Calculated properties

Cs2TeBr3Cl3 [Cm] / BLYP / computed minimum direct band gap 2.555 eV
TiSn3C4 [P3m1] / rSCAN / directional harmonic mean hole mass ⟨1/mh*⟩⁻¹ 0.438 m0
platinum monoboride (PtB) [P63/mmc] / PBEsol / atomic volume 10.8 Å³/atom [observed: volume 9.91 Å³/atom (diffraction)]
ordered BaHf0.5Ti0.5RhP2 [C222] / AM05 / formation enthalpy -1.09 eV/atom
Sr2TaNO3 [Cmcm], -3.6% biaxial strain in the (010) plane / r2SCAN / frequency of the lowest Γ-point optical mode (negative values denote imaginary frequencies) 23.78 1/cm
H5NBr2 [Imm2], at 4 GPa / rVV10 / frequency of the lowest Γ-point optical mode (negative values denote imaginary frequencies) 90.77 1/cm
ordered Mg0.5Cd0.5Sc4Zr [I4/mmm], -0.8% biaxial strain in the (110) plane / PET-OMat-S (machine-learned potential) / strain energy 0.872 meV/atom / mean in-plane stress σ∥ (positive = tensile) -0.754 GPa
Mg2ScPd3 [P4/mmm] / rev-vdW-DF2 / atomic volume 16.8 Å³/atom
Ti3S5Se [Cm] / rVV10 / frequency of the lowest Γ-point optical mode (negative values denote imaginary frequencies) 57.18 1/cm
YRhP [P-62m] / PBEsol / formation enthalpy -1.31 eV/atom
NbCoNiSi2 [I-4m2] / HSE12 / DOS within ~0.2 eV of EF 0.131 states/eV per atom / spin polarization around the Fermi energy -14.68 % / highest spin magnetic moment among all atomic sites 1.584 μ_B
LiSe2 [P21/c] / LDA / computed Eg 0.24 eV
NaGeAs [P63mc] / LDA (VWN) (remark: doubtful: the gap is so narrow that the bands may be crossed or inverted) / computed Eg 0.11 eV
Sc2NiP [Amm2] / HSE06 / bulk modulus B 118 GPa
ordered Mg0.25Cd0.25Zn0.5S [R3m], -1.2% uniaxial strain along [11-20] / LDA / atomic volume 20.6 Å³/atom
double perovskite strontium aluminum tantalate / PBEsol / direction-averaged optical dielectric constant 4.386 / direction-averaged n(0) 2.094 / Δn (ne − no) 0.000
Zr3GeO8 [C2/m] / rigid-ion Morse (force field) / bulk modulus B 262 GPa
Pb4CdS3Se2 [R3m] / MS-B86bl (remark: doubtful) / effective mass of electrons 0.17 m0
ordered BaTeSe0.5S0.5 [P1] / HSE06 (remark: without LO-TO splitting) / highest Γ-point phonon frequency 312 1/cm
Li2MgCdSb2 [P-4m2] / PBEsol / elastic constant C13 27.29 GPa / elastic constant C33 66.96 GPa / elastic constant C44 29.13 GPa / Hill-averaged Poisson ratio 0.244 / isotropic aggregate VP 4.059 km s⁻¹ / polycrystalline shear wave velocity 2.363 km s⁻¹
ordered GeS0.6Se0.4 [Immm] / PBEsol / ρ 5.121 g/cm^3 / mean nearest-neighbour distance 2.684 Å / lattice parameter a 3.836 Å / unit-cell parameter b 5.438 Å / length of lattice vector c 19.19 Å / avg. NN distance at the Ge site (6 neighbors) 2.716 Å
Mo2AlNi [Cmmm] / MACE-MPA-0 (machine-learned potential) (remark: without LO-TO splitting) / highest Γ-point phonon frequency 289 1/cm
ordered In0.2Ga0.4Al0.4N [I-4m2] / PBEsol / formation enthalpy -0.77 eV/atom
Hf2ZrS3Se3 [P3m1] / HSE06+D3 / atomic volume 24.3 Å³/atom
Cu3Rh4Ge2 [P-3m1] / MACE-MPA-0 (machine-learned potential) / formation enthalpy -0.29 eV/atom
ordered Mg0.75Hg0.25Te [P-43m], +3% uniaxial strain along [001] / HSE06 / ρ 4.738 g/cm^3 / mean nearest-neighbour distance 2.809 Å / shortest Te–neighbor distance in the first coordination shell 2.802 Å / distance from Te to its farthest first-shell neighbor 2.853 Å / average lateral strain -1.162 %
cubic Laves phase TiCo2, +3.6% shear strain between [001] and [110] / r2SCAN / DOS within ~0.2 eV of EF 1.340 states/eV per atom / strain energy 6.459 meV/atom / τ_shear 4.828 GPa
PbGeTe4 [I422] / rMS-RPBEl (remark: doubtful: the cell and its end members may not have kept one structure) / ΔH_mix relative to PbTe2 (I4/mcm) and GeTe2 (I4/mcm) 38.80 meV/atom
Ga7P2Bi2Sb3 [R3m] / r2SCAN (remark: without LO-TO splitting) / highest Γ-point phonon frequency 354 1/cm
SrLaFe [Cmcm] / MACE-MPA-0 (machine-learned potential) / bulk modulus B 21 GPa
Mn3FeB4 [Pm] / r2SCAN / DOS within ~0.4 eV of EF 0.348 states/eV per atom / spin polarization around the Fermi energy -2.77 % / highest spin magnetic moment among all atomic sites 2.350 μ_B
Nb3SeS8 [C2/m] / r2SCAN+D3(BJ) / formation enthalpy -0.83 eV/atom